Compound	Space group	Case	experimental value	Theory	Volume [Å³ per atom]
Rh₆ZnGaSn₄	P6/mmm, hexagonal	-	-	DFT-PBEsol	18
Mg3HgS4	P-43m	+3% biaxial strain in the (110) plane	-	vdW-DF-cx	25
YScPt₄Zn₆	Immm, orthorhombic	-	-	HSEsol	16
Al₃BN₄	P4̄3m, cubic	+1% biaxial strain in the (110) plane	-	MS0	9
Ga₃PAsSb	C222₁, orthorhombic	-	-	optB88-vdW	25
Sc₂LiCuO₄	R3̄m, rhombohedral	2 + 2 superlattice	-	DFT-PBEsol	13
Nb₂CuAl	I4/mmm, tetragonal	-	-	BLYP	17
BaBO₃	P1, triclinic	at 3 GPa	-	DFT-PBEsol	14
Cd₇Sn	Fm3̄m, cubic	-	-	DFT-PBEsol	22
Ca₂Al₃	Fdd2, orthorhombic	-	-	optB88-vdW	24
Ta₄W	R3̄m, rhombohedral	-3% uniaxial strain along [11-20]	-	SOGGA	17
Y4Au3Li	P4/mmm	+2.4% biaxial strain in the (001) plane	-	DFT-HSE06	25
Lu2CoNi3	R-3m	-	-	PET-OMat-S (machine-learned potential)	15
CaCdCu4	F-43m	-	-	PET-MAD-S 1.6 (machine-learned potential)	15
hafnium germanate	Cmmm, orthorhombic	-	HfGeO4 (I41/a): volume 10.34 Å³/atom (diffraction)	vdW-DF-cx	11
CuAl2Se3I	Cm	at 4 GPa	-	DFT-r2SCAN	23